Simulation summary

We ran r²SCAN on HgS$_{2}$O$_{7}$ in P2$_{1}$/c, #14 and found that its incompressibility is 22 GPa.
We ran a hydrogen-like model (on r²SCAN's band mass) on a Nb atom occupying a Hf lattice site in HfTaN$_{3}$ in Pnma, #62 (remark: a hydrogen-like estimate) and found that its defect donor level below the conduction band edge is 0.03 eV and its distance of the deepest charge transition level from the closer band edge is 0.03 eV.
When Pd$_{3}$Bi in Pmma, #51 is calculated with r²SCAN, the magnetic moment is 0.0 μB per atom.
We ran G0W0@r²SCAN (with r²SCAN's spin-orbit coupling added) on ordered Mg$_{0.75}$Zn$_{0.25}$Te in I$\bar{4}$2m, #121 and found that its theoretical E$_{g}$^dir (G0W0+SOC) is 3.41 eV and its theoretical G0W0+SOC direct–fundamental gap difference is 0.00 eV.
We ran r²SCAN on Bi$_{31}$MnO$_{32}$Se$_{16}$ in P4mm, #99 and found that its cell volume per atom is 19 Å³ per atom.
We ran HSE06 on erbium selenite in P$\bar{1}$, #2 (remark: 4f levels left out) and found that its theoretical E$_{gap}$ is 5.5 eV.
We ran derived from HSE06, and from the study of self-trapping (r²SCAN, with the carrier's self-interaction removed), with any spin-orbit correction on trisodium oxybromide antiperovskite and found that its theoretical conduction band minimum relative to the small hole polaron level, with any spin-orbit correction to E$_{g}$ is 1.84 eV.
We ran r²SCAN on TiFeCo$_{4}$Si$_{2}$ in P4/mmm, #123 and found that its magnetic moment is 1.0 μB per atom.
We ran revTPSS on FeIr5 in C2/m and found that its magnetic moment is 0.0 μB per atom.
When fluorite-type cobalt disilicide in Fm$\bar{3}$m, #225 is calculated with PBEsol, the shear modulus of elasticity is 75 GPa and the elastic modulus is 199 GPa. Experiment gives it a Young's modulus of 160 GPa.
When BaPbTi$_{2}$O$_{6}$ in Amm2, #38 is calculated with r²SCAN, the cell volume per atom is 13 Å³ per atom.
We ran r²SCAN on NiAs-type PtSb in P63/mmc and found that its cell volume per atom is 21 Å³ per atom. In the lab, PtSb (P63/mmc) shows a volume of 20.20 Å³/atom (diffraction).
We ran r²SCAN on the (111) surface of Y2Sc2O in P4/mmm and found that its surface energy is 1.2 J m⁻².
We ran the study of a defect (r²SCAN, against HSE06's band edges) on N at an interstitial site in ordered Ga$_{0.75}$Al$_{0.25}$P in I$\bar{4}$2m, #121 and found that its energy of formation of the defect with the Fermi energy at the gap centre, in the growth limit that favours it is 3.54 eV and its interstitial E$_{f}$ at E$_{F}$ = E$_{g}$/2 (elemental chemical potential) is 1.77 eV.
We ran HSE06 on ScSbO4 in P21/c and found that its theoretical direct band gap is 4.64 eV, its bandgap calculated with spin–orbit coupling (SOC) is 4.64 eV, its theoretical density is 5.54 g/cm^3 and its energy relative to the most stable decomposition products is -90 meV atom⁻¹.
We ran the study of adsorption in HSE06+D4 (starting from r²SCAN's structures) on a (110) slab of Ti3P-type Ta$_{3}$Ge and found that its hydrogen adsorption energy E$_{ads}$ at the HSE06-D4 level is -1.09 eV, its nitrogen adsorption energy E$_{ads}$ at the HSE06-D4 level is -1.98 eV and its difference in adsorption energies ΔE$_{ads}$(H) − ΔE$_{ads}$(N) from D4-corrected HSE06 is 0.90 eV.
We ran DD-RSH-CAM with spin-orbit coupling on ordered Hf$_{0.75}$Zr$_{0.25}$O$_{2}$ in P$\bar{1}$, #2 and found that its theoretical lowest direct band-to-band transition energy minus band gap in DD-RSH-CAM is 0.07 eV.
We ran QSGW on BiGeTe$_{3}$ in P$\bar{3}$1m, #162 and found that its minimum direct band gap (QSGW) is 0.91 eV.
When high-temperature trivanadium pentoxide is calculated with r²SCAN, the largest atomic magnetic moment is 1.43 μ_B, the spontaneous magnetization is 0.72 T and the absolute spin polarisation at the Fermi level is 100 %. When V3O5 (P2/c) is measured, the ordered moment is 1.28 μB (for V, 1.5 K, neutron powder diffraction).
When FeCo$_{5}$Al$_{4}$ in P4/mmm, #123 is calculated with r²SCAN, the formation energy per atom is -0.5 eV per atom.
When hexagonal lithium zinc antimonide in P6$_{3}$mc, #186 is calculated with r²SCAN, the formation energy per atom is -0.5 eV per atom.
We ran r²SCAN on a (101) slab of Ba$_{2}$MnRuO$_{6}$ in C2/m, #12 and found that its surface energy is 1.0 J m⁻².
When La3GaBr3 in Pm-3m is calculated with r²SCAN+rVV10, the theoretical density is 5.29 g/cm^3, the energy relative to the most stable decomposition products is -36 meV atom⁻¹, the E$_{coh}$ is 4.49 eV per atom and the density of states at the Fermi energy is 0.23 per eV per atom.
When Mg3TeO6 in R-3 (gap: HSE06, wavelength: 589, thickness: 500) is calculated with r²SCAN with independent particles and HSE06's gap, the polarization anisotropy of the absorption onset is 0.20 eV, the absorption coefficient at 589 nm is 0.00 per μm, the theoretical maximum solar cell efficiency for a film 500 nm thick is 0.0 %, the electronic contribution to the relative permittivity at the independent-particle level is 3.03 and the Abbe number is 53.4.